Benchmark for C4H13Cl2N5O2 (C2/c)

Volume: calculated: r2SCAN+rVV10 9.64 Å³/atom | lab: 10.19 Å³/atom (298 K, diffraction)